Computed values

* ScBAl2N4 (space group Pm): PBEsol average B-site bond length (4 nearest neighbors) 1.665 angstrom
* lanthanum zinc titanate (La2ZnTiO6) (space group Fm-3m): PBEsol cell volume per atom 12.0 Å³ per atom; vs experimental value: La2ZnTiO6 (P21/c): volume = 12.33 Å³/atom (diffraction)